* sodium metagallate (I-42d): DFT-HSE06 net moment 0.00 μB/atom
* VMnSb2 (P-3m1): r2SCAN+rVV10 largest atomic moment 3.65 μB, magnetisation 0.11 T, size of the spin polarisation at Fermi level 4 %, lead of parallel spins over the best other order -8 meV per magnetic atom
* dilithium metasilicate (C2/m), gap: HSE06, wavelength: 157, thickness: 500: r2SCAN with independent particles and HSE06's gap, at 157 nm refractive index at 157 nm, if that lies below the direct gap 1.91, birefringence at 157 nm, if that lies below the direct gap 0.023
* Li5Ni13O18 (C2/m): r2SCAN+U density 5.71 g/cm³, energy above competing phases 15 meV/atom, states at Fermi level 0.04 per eV per atom
* Li2WCl6 (P-1): r2SCAN+U (remark: the magnetic order is undecided) net moment 0.22 μB/atom
* AlTi3CN3 (Pm-3m): DFT-r2SCAN energy of formation -1.49 eV/atom
* lanthanum tantalum oxynitride (Ima2): DFT-HSE06 theoretical band gap 2.16 eV; vs expt.: LaTaON2 (monoclinic perovskite, C2/m): band gap 1.95 eV (powder, UV-vis diffuse reflectance)
* SnTe2S6 (R-3): r2SCAN+rVV10 energy of formation -0.13 eV/atom
* RbAc2CuSe4 (Cmcm): r2SCAN+rVV10 volume 31.3 Å³/atom
* WBr2Cl2 (Cmmm): DFT-r2SCAN cohesive energy 3.39 eV/atom
* Cu2ScS3 (R3m): DFT-PBE net moment 0.00 μB/atom
* GaNbBr8 (Cmcm), NM calculation: r2SCAN+rVV10 volume 31.6 Å³/atom
* CsBaP (F-43m): DFT-r2SCAN net moment 0.00 μB/atom
* BaCu2O4 (Cmmm): DFT-r2SCAN density 4.98 g/cm³, energy above competing phases -69 meV/atom, cohesive energy 4.47 eV/atom
* ZrNi2Zn3 (P6/mmm): DFT-r2SCAN bulk modulus 142 GPa
* Sr2GaOsO6 (P4/mmm): DFT-r2SCAN density 7.29 g/cm³, cohesive energy 5.40 eV/atom